{"formula": "tetragonal MgRh₄CoGa₂", "sg": "P4/mmm, tetragonal", "case": "strained +1.2% in shear between [001] and [110]", "xc": "HISS", "calculated band gap E_g [eV]": 0.0}
{"formula": "Th3P4-type Sm₃S₄", "xc": "PBEsol", "atomic volume [Å3/atom]": 21, "measured": "volume 22.27 Å³/atom (diffraction)"}
{"formula": "rhombohedral WNb", "sg": "R-3m, rhombohedral", "xc": "r2SCAN", "D(E) averaged from about 0.2 eV below to about 0.2 eV above E_F [states/eV per atom]": 1.063, "mean Fermi velocity ⟨v_F⟩ [10⁵ m/s]": 5.128, "energy relative to the Cmme phase [meV atom⁻¹]": 477.3}
{"formula": "tetragonal Ti₂TaNbRu₂Al₁₀", "sg": "I4/mmm, tetragonal", "xc": "r2SCAN", "D(E) averaged from about 0.4 eV below to about 0.4 eV above E_F [states/eV per atom]": 0.606}
{"formula": "trigonal TiAgAl₃", "sg": "P3m1, trigonal", "case": "at 15 gigapascals", "xc": "r2SCAN", "D(E) averaged from about 0.2 eV below to about 0.2 eV above E_F [states/eV per atom]": 0.529}
{"formula": "CoFe", "sg": "Pmma", "xc": "HSE12", "remark": "not the ground state", "calculated band gap E_g [eV]": 0.0, "measured": "CoFe (phase not stated): band gap 0 eV (metallic, no gap)"}
{"formula": "trigonal RuAg₃Co₂", "sg": "P3m1, trigonal", "xc": "PET-OMat-S (machine-learned potential)", "remark": "without LO-TO splitting", "highest Γ-point phonon frequency [cm^-1]": 254}
{"formula": "monoclinic Ir₇NiGe₄", "sg": "C2/m, monoclinic", "xc": "PBEsol", "calculated band gap E_g [eV]": 0.0}
{"formula": "monoclinic AlIn₃Ga₄N₆Sb₂", "sg": "Pm, monoclinic", "xc": "PBEsol", "atomic volume [Å3/atom]": 16}
{"formula": "tetragonal TiAu₄", "sg": "I4/m, tetragonal", "case": "under uniaxial strain of -3% in the [110] direction", "xc": "SevenNet-0 (machine-learned potential)", "atomic volume [Å3/atom]": 17}
{"formula": "tetragonal SiTe₃", "sg": "P4/mmm, tetragonal", "xc": "SCAN+rVV10", "remark": "doubtful", "D(E) averaged from about 0.2 eV below to about 0.2 eV above E_F [states/eV per atom]": 0.468, "mean Fermi velocity ⟨v_F⟩ [10⁵ m/s]": 9.784}
{"formula": "trigonal InSbSe₃", "sg": "P3m1, trigonal", "xc": "r2SCAN+D3(BJ)", "remark": "doubtful", "m_e* [m0]": 0.29}
{"formula": "monoclinic C₄H₄N₈O₂", "sg": "P2₁/c, monoclinic", "xc": "r2SCAN+D3(BJ)", "atomic volume [Å3/atom]": 10, "measured": "volume 10.03 Å³/atom (153 K, diffraction)"}
{"formula": "body-centered cubic Pd", "xc": "MEAM (force field)", "atomic volume [Å3/atom]": 14, "measured": "Pd (Fm-3m): volume 14.71 Å³/atom (diffraction)"}
{"formula": "orthorhombic HfZr₂Rh₃", "sg": "Immm, orthorhombic", "xc": "r2SCAN", "a-axis length [Å]": 3.252, "b-axis lattice constant [Å]": 4.373, "c lattice constant [Å]": 15.06, "ρ_calc [g cm⁻³]": 10.39, "average nearest-neighbor distance ⟨d_NN⟩ [Å]": 2.718, "shortest bond length from Hf to its first coordination sphere [Å]": 2.699}
{"formula": "tetragonal Ti₂Fe₂Rh₂ZnAl", "sg": "P-4m2, tetragonal", "xc": "PBEsol", "atomic volume [Å3/atom]": 13}
{"formula": "rhombohedral SmLiO₂", "sg": "R-3m, rhombohedral", "xc": "MACE-MPA-0 (machine-learned potential)", "lowest Γ-point phonon frequency excluding acoustic modes (imaginary reported as negative) [cm^-1]": 156.5}
{"formula": "monoclinic Pb₂GeO₄", "sg": "P2₁/c, monoclinic", "xc": "SevenNet-0 (machine-learned potential)", "atomic volume [Å3/atom]": 17}
{"formula": "orthorhombic Sc₂TaMn₂", "sg": "Cmmm, orthorhombic", "xc": "r2SCAN", "calculated band gap E_g [eV]": 0.0}
{"formula": "Ag4SbBi", "sg": "F-43m", "xc": "r2SCAN", "ρ_calc [g cm⁻³]": 9.936, "average nearest-neighbor distance ⟨d_NN⟩ [Å]": 2.986, "a-axis length [Å]": 7.987, "average distance from the Sb site to its 16 nearest neighbors [Å]": 3.348}
{"formula": "tetragonal IrPtNi₄Al₆", "sg": "I4mm, tetragonal", "xc": "PET-OMat-S (machine-learned potential)", "E_form [eV per atom]": -0.7}
{"formula": "orthorhombic Li₂NbO₃", "sg": "Immm, orthorhombic", "xc": "r2SCAN", "D(E) averaged from about 0.2 eV below to about 0.2 eV above E_F [states/eV per atom]": 0.217}
{"formula": "monoclinic Cd₂Ta₃O₈", "sg": "C2/m, monoclinic", "case": "at the lattice parameters of Mg₂Ta₃O₈", "xc": "LDA", "D(E) averaged from about 0.4 eV below to about 0.4 eV above E_F [states/eV per atom]": 0.291}
{"formula": "CuAu-type NbIr", "xc": "HSE06", "D(E) averaged from about 0.2 eV below to about 0.2 eV above E_F [states/eV per atom]": 0.584, "mean Fermi velocity ⟨v_F⟩ [10⁵ m/s]": 8.457}